r2SCAN and r2SCAN+rVV10 predicts that TbCsSiS4 in P2_12_12_1 (remark: signs depend on the cell's orientation) has a Pockels tensor component r52 of 0.69 pm/V, a Pockels tensor component r63 of 0.29 pm/V and a Pockels tensor component r41 of 0.27 pm/V. r2SCAN predicts that BeCd3O4 in Pmn2_1 has a largest longitudinal piezoelectric stress constant of 1.25 C/m2, a maximum longitudinal piezoelectric strain coefficient of 15.5 pC/N, a maximum shear piezoelectric coefficient d of 22.4 pC/N, a hydrostatic charge coefficient d_h (absolute value) of 0.5 pC/N, a highest longitudinal piezoelectric coefficient g of 124 mV m/N and a maximum piezoelectric coupling k² for the thickness mode of 8.0 %. r2SCAN+U gives VTiSc2O6 in R3 an average phonon frequency of the Sc atoms of 275 1/cm, an average phonon frequency of the Ti atoms of 311 1/cm, an average phonon frequency of the V atoms of 262 1/cm and an average phonon frequency of the O atoms of 432 1/cm. r2SCAN gives Cu3PSe2S2 in Pmn2_1 a distance between the nearest phosphorus and sulfur atoms of 2.12 angstrom, a distance between the nearest phosphorus and selenium atoms of 2.24 angstrom and a distance between the nearest copper and sulfur atoms of 2.25 angstrom. r2SCAN+rVV10 predicts that BiZnBa2P in P2_1/m (300 K) has a median free path ℓ of the phonons that carry heat of 23 nm, a median group speed of heat-conducting phonon modes of 1.5 km s⁻¹ and a median τ_ph (heat carriers) of 14 ps. r2SCAN gives CaCu2Ge2 in I4/mmm a free-carrier plasma frequency of 6.0 eV, an rms electron speed at E_F of 0.90 ×10⁶ m/s, a logarithmic moment ω_ln of the Eliashberg function of 15 meV, a ħω̄_2 of 18 meV, a λ⟨(ħω)²⟩ of 100 meV² and a λ-weighted median phonon energy of 16 meV. r2SCAN gives BeZn3Se4 in P-43m a peak electromechanical coupling k² of the shear thickness mode of 0.0 %, a largest effective e_31 of a substrate-clamped film of 0.04 C/m2 and a maximum energy harvesting figure of merit of 0.02 GPa. r2SCAN gives NbCu3Se3S in R3m (600 K) a frequency at 50% cumulative lattice thermal conductivity for 100 nm grains of 46 1/cm and a frequency at 90% cumulative lattice thermal conductivity for 100 nm grains of 71 1/cm. r2SCAN gives IrCoMnSi in F-43m a dν/dP of the highest-wavenumber mode of 2.7 cm-1/GPa, a mode Grüneisen parameter γ of the highest optical phonon of 2.27, a minimum mode Grüneisen parameter γ_min (ω ≥ 50 cm-1) of 1.97 and an incompressibility of 240 GPa. r2SCAN gives MgAg2GeS4 in Pmn2_1 an Ag root mean square displacement (1D RMSD) at 298 K of 0.176 angstrom, a Mg root mean square displacement (1D RMSD) at 298 K of 0.130 angstrom, a Ge root mean square displacement (1D RMSD) at 298 K of 0.105 angstrom and a S root mean square displacement (1D RMSD) at 298 K of 0.123 angstrom. r2SCAN+rVV10 predicts that Gd2NBr3 in P-1 (at 600 K) has a v_median of heat carriers along the axis of smallest κ of 1.2 km s⁻¹ and a median lifetime of phonons carrying heat along the worst-conducting direction of 3.1 ps. HSE06 predicts that AlGa2AsSe3 in Cm has an ε_inf of 7.04, a refr. index of 2.65, a Δn of 0.060, a sub-bandgap reflectance of 0.205 and an electronic polarizability volume of 26.9 Å³ per formula unit. r2SCAN+rVV10 predicts that MnSn2Te4 in C2/m (at 300 K) has an intragranular κ_lat along the a axis (grain size 100 nm) of 0.74 W/m·K, a b-axis lattice thermal conductivity of a single 100 nm grain of 1.0 W/m·K and a single-grain lattice thermal conductivity κ_l (c axis, 100 nm grain) of 0.66 W/m·K. r2SCAN+SOC predicts that hole transport in LaY3B4O12 in R32 has a peak τ-scaled power factor σS²/τ at 300 K of 5.0 ×10¹⁰ W/(m K² s), a peak τ-scaled power factor σS²/τ at 600 K of 13 ×10¹⁰ W/(m K² s) and a peak τ-scaled power factor σS²/τ at 900 K of 19 ×10¹⁰ W/(m K² s). r2SCAN+rVV10 predicts that Sn2ZrSe4 in Pbam (300 K) has an intragranular κ_lat along the a axis (grain size 100 nm) of 0.36 W/m·K, a b-axis lattice thermal conductivity of a single 100 nm grain of 0.41 W/m·K and a single-grain lattice thermal conductivity κ_l (c axis, 100 nm grain) of 2.5 W/m·K. r2SCAN predicts that Sr3BiRhO6 in R-3c (at 600 K) has a κ_L along a of 1.6 W/m·K, a b-axis lattice thermal conductivity of 1.6 W/m·K and a LTC along the c-axis of 2.4 W/m·K. r2SCAN+U gives CrVO4-type iron orthovanadate a specific heat c_v at 298 K of 0.639 kJ/(kg K). r2SCAN gives HgAgPS4 in Pc (remark: signs depend on the cell's orientation) a piezoelectric strain tensor component d11 of 10.2 pC/N, a piezoelectric strain tensor component d12 of -1.7 pC/N, a piezoelectric strain tensor component d13 of -7.8 pC/N, a piezoelectric strain tensor component d15 of -10.2 pC/N, a piezoelectric strain tensor component d24 of 9.0 pC/N and a piezoelectric strain tensor component d26 of -14.1 pC/N. r2SCAN+SOC gives Ni7Ca3B2 in R-3m (remark: The undoped crystal's own electrons and holes change the coefficient by 10 μV/K or more up to 10²¹ per cm³ at 300 K, up to 10²¹ at 600 K and up to 10²¹ at 900 K, and the second set's often at heavier doping and lower temperature too. Those values, of which some even have their sign reversed, hang on the overlap, and on giving electrons and holes the same relaxation time. r2SCAN can close a real gap. HSE06 gives these bands no gap) a Seebeck coefficient at zero doping and 300 K with 1/τ(E) ∝ DOS(E) of 0 μV/K, a Seebeck coefficient at zero doping and 600 K with 1/τ(E) ∝ DOS(E) of -9 μV/K and a Seebeck coefficient at zero doping and 900 K with 1/τ(E) ∝ DOS(E) of -14 μV/K. r2SCAN predicts that Chevrel-phase Mo3Te4 has a volume of 26.4 A^3/atom. In the lab, it shows a volume of 24.94 Å³/atom (293 K, diffraction). r2SCAN predicts that half-Heusler lithium zinc arsenide has a Li root mean square displacement (1D RMSD) at 0 K of 0.089 angstrom, a Zn root mean square displacement (1D RMSD) at 0 K of 0.047 angstrom and an As root mean square displacement (1D RMSD) at 0 K of 0.041 angstrom. HSE06 predicts that C5H9ErN2O8 in C222_1 has an ε_inf of 2.43, a refr. index of 1.56, a Δn of 0.067, a sub-bandgap reflectance of 0.048 and an electronic polarizability volume of 19.2 Å³ per formula unit. r2SCAN predicts that wurtz-stannite GaCd2AgS4 (remark: signs depend on the cell's orientation) has a piezoelectric constant e15 of 0.20 C/m2, a piezoelectric constant e24 of 0.19 C/m2, a piezoelectric constant e31 of 0.23 C/m2, a piezoelectric constant e32 of 0.26 C/m2 and a piezoelectric constant e33 of -0.38 C/m2. r2SCAN+U predicts that CrFeO3 in R-3 (300 K) has an intragranular κ_lat along the a axis (grain size 100 nm) of 9.5 W/m·K, a b-axis lattice thermal conductivity of a single 100 nm grain of 9.5 W/m·K and a single-grain lattice thermal conductivity κ_l (c axis, 100 nm grain) of 8.8 W/m·K.